With PBE+D3(BJ), we obtain for tetragonal SnZnO$_{2}$ (P4mm) (remark: doubtful) a mean electron mass of 0.32 m_e.
Calculations on orthorhombic Ti$_{2}$N$_{2}$O (Cmc2$_{1}$) with GGA-PBEsol yield a mean electron mass of 0.93 m_e.
With optB88-vdW, we obtain for Ba2ScNbO6 (P4/mmm) (-3% biaxial strain in the (001) plane, other dimensions held) (remark: doubtful) a mean electron mass of 0.43 m_e.
Calculations on W3MoS2Se6 (P3m1) (-1.6% biaxial strain in the (0001) plane) with GFN1-xTB (tight binding) yield a mean electron mass of 1.07 m_e.
With LDA, we obtain for orthorhombic Zn$_{5}$SSe$_{2}$Te$_{2}$ (Imm2) (uniaxial strain ε = -0.8% along [100]) a mean electron mass of 0.08 m_e.
Calculations on tetragonal Pb$_{2}$HfTiO$_{6}$ (P4/mmm) with GGA-PBEsol (remark: doubtful) yield a mean electron mass of 0.75 m_e.
Calculations on monoclinic InGa$_{6}$AlN$_{8}$ (Cm) (uniaxial strain ε = +3% along [100]) with GGA-PBEsol yield a mean electron mass of 0.15 m_e.
With LDA, we obtain for trigonal Sn$_{4}$PtS$_{10}$ (P-3m1) a mean electron mass of 0.46 m_e.
Calculations on β-gallium nitride (+2% (110) biaxial strain) with GGA-PBEsol yield a mean electron mass of 0.14 m_e. When unstrained GaN (zincblende, F-43m) is measured, the electron mass is 0.15 m_e.
Calculations on trigonal WMoS$_{2}$Se$_{2}$ (P3m1) (+1% (0001) biaxial strain) with GFN1-xTB (tight binding) yield a mean electron mass of 0.91 m_e.
With GGA-PBEsol, we obtain for orthorhombic CsPbIClBr (Pmmm) (sheared by +4.5% between the [010] and [100] axes) a mean electron mass of 0.16 m_e.
With r²SCAN+rVV10, we obtain for monoclinic Ga$_{3}$SbN$_{4}$ (Cm) a mean electron mass of 0.35 m_e.
With r²SCAN, we obtain for tetragonal scandium tantalate (I-4m2) a mean electron mass of 0.52 m_e.
Calculations on monoclinic Al$_{6}$PAs$_{5}$ (Pm) (-1.5% (001) biaxial strain) with GGA-PBE yield a mean electron mass of 0.31 m_e.
Calculations on monoclinic HfMoO$_{5}$ (Pm) ((001) plane strained biaxially by +3%, remaining dimensions unchanged) with GGA-PBE (remark: doubtful: the k-points may have missed a band edge, or a crossing of bands) yield a mean electron mass of 1.40 m_e.
Calculations on orthorhombic ZnGeN2 (Pna21) (+4.5% shear strain between [001] and [010]) with GGA-PBEsol yield a mean electron mass of 0.18 m_e.
With GGA-PBE, we obtain for orthorhombic Ba$_{2}$ZrTiO$_{6}$ (Pmm2) (-1% (001) biaxial strain) a mean electron mass of 0.70 m_e.
Calculations on W4S7Se (P3m1) (+1% biaxial strain in the (0001) plane) with GLLB-SC yield a mean electron mass of 0.45 m_e.
Calculations on GaAl3PAs3 (Cm) with SCAN (remark: doubtful) yield a mean electron mass of 0.28 m_e.
With GGA-PBEsol, we obtain for tetragonal SrAl$_{2}$TiO$_{6}$ (P4/mmm) (at the lattice parameters of SrAl$_{2}$HfO$_{6}$) a mean electron mass of 0.90 m_e.
Calculations on orthorhombic ordered Sc$_{0.6}$Al$_{0.4}$N (Immm) (sheared by +1.5% between the [100] and [001] axes) with GGA-PBEsol (remark: doubtful) yield a mean electron mass of 0.35 m_e.
Calculations on KBiHf2O6 (Amm2) (-0.75% biaxial strain in the (100) plane) with GGA-PBEsol yield a mean electron mass of 1.04 m_e.
Calculations on a 2D sheet of ordered W$_{0.5}$Mo$_{0.5}$O$_{3}$ (in-plane strain: -2%, biaxial) with r²SCAN yield a mean electron mass of 0.41 m_e.
Calculations on monoclinic TaVO$_{5}$ (Pm) (at a pressure of 9 GPa) with LDA (remark: doubtful) yield a mean electron mass of 1.15 m_e.
With PW91, we obtain for orthorhombic KCu$_{2}$NbSe$_{4}$ (Ama2) (at a pressure of 4 GPa) (remark: doubtful) a mean electron mass of 1.28 m_e.
Calculations on monoclinic hafnium oxide (-0.5% (100) biaxial strain) with optB86b-vdW yield a mean electron mass of 1.50 m_e.
Calculations on Li7TaO6 (R3) (+4.5% uniaxial strain along [0001]) with AM05 yield a mean electron mass of 2.20 m_e.
Calculations on rhombohedral BeZn$_{3}$Hg$_{3}$S$_{7}$ (R3m) with LDA yield a mean electron mass of 0.08 m_e.
With LDA, we obtain for orthorhombic Pb$_{2}$ZrSnO$_{6}$ (Amm2) ((100) plane strained biaxially by -3%, remaining dimensions unchanged) a mean electron mass of 0.31 m_e.
Calculations on fluorite cadmium fluoride with revPBE yield a mean electron mass of 0.39 m_e. Experiment gives it an electron mass of 0.4 m_e.
Calculations on cubic strontium titanate (Pm-3m) with PW91 yield a mean electron mass of 0.57 m_e. When it is measured, the electron mass is 1.8 mₑ (roughly, a density-of-states mass, at light doping, below 9 K, from the electronic specific heat, on Nb-doped single crystals).
Calculations on trigonal ordered Ge$_{0.5}$Si$_{0.5}$O$_{2}$ (P321) ((0001) plane strained biaxially by -2.4%, remaining dimensions unchanged) with GGA-PBE yield a mean electron mass of 0.55 m_e.